We ran DFT (PBEsol) on Rh replacing Ag in tetragonal AgInS$_2$ (1 in every 8 substituted) (remark: doubtful: the moment doesn't fit the electron count, so bands are partly filled on this k-mesh) and found that its net spin moment of the cell is 1.111 μB and its largest spin moment on one atom is 0.548 μB.

We ran PET-OMat-S (machine-learned potential) on CuAg$_4$Al$_4$ (space group I4/mmm, no. 139) and found that its elastic constant C44 is 26.73 GPa, its highest zone-centre vibration of the computed cell is 266.4 cm⁻¹, its energy of mixing from Cu5Al4 and Ag5Al4 in the I4/mmm structure is 35.77 meV/atom, its Poisson's ratio (Hill average) is 0.378, its longitudinal speed of sound in a polycrystal is 4.210 km/s and its transverse speed of sound in a polycrystal is 1.868 km/s.

When a neutral Ge vacancy (next to 4 Si) in Ge3Si2C (space group I-4m2) (54-atom cell) is calculated with SCAN, the density of states within about 0.4 eV of the Fermi level is 0.102 states/eV per atom.

When Pb replacing In (next to 2 Ca, 8 In and 2 Rh) in CaRhIn$_4$ (space group Pmma, no. 51) (1 in every 16 substituted) is calculated with DFT (r2SCAN), the density of states within about 0.4 eV of the Fermi level is 0.239 states/eV per atom.

When Ga substituting for Ge in Ni5GeSi (space group P4/mmm) (1 in 4) is calculated with hybrid DFT (HSE06), the density of states within about 0.4 eV of the Fermi level is 0.266 states/eV per atom.

When NdSc$_3$O$_8$ (space group Cm, no. 8) is calculated with SevenNet-0 (machine-learned potential), the formation energy is -2.8 eV/atom.

When Mn replacing Ni in Ba$_3$NiO$_4$ (space group R$\bar{3}$c, no. 167) (1 in every 4 substituted) is calculated with r2SCAN+rVV10, the net spin moment of the cell is 11 μB and the largest spin moment on one atom is 3.781 μB.

When Bi replacing As in Rh$_2$Ni$_2$AsP (space group P4mm, no. 99) (1 in every 4 substituted) is calculated with hybrid DFT (HSE06), the density of states within about 0.4 eV of the Fermi level is 0.126 states/eV per atom.

When MgCdO$_2$(010) (space group Pmmn, no. 59) (6.7 Å thick) is calculated with DFT (PBEsol), the ionization potential is 5.1 eV.

When Rh$_3$Cu$_3$S$_8$ (space group R$\bar{3}$m, no. 166) is calculated with PET-MAD-S 1.6 (machine-learned potential), the formation energy is -0.5 eV/atom.

When CsTiSeS$_2$(100) (space group P$\bar{1}$, no. 2) (21.5 Å thick) is calculated with hybrid DFT (HSE06), the computed band gap is 1.8 eV.

We ran BEEF-vdW on clinopyroxene NaFeGe$_2$O$_6$ (remark: not the ground state) and found that its largest spin moment on one atom is 4.030 μB. Experimentally, it has an ordered moment of 3.857 μB (for Fe, 1.5 K, neutron powder diffraction).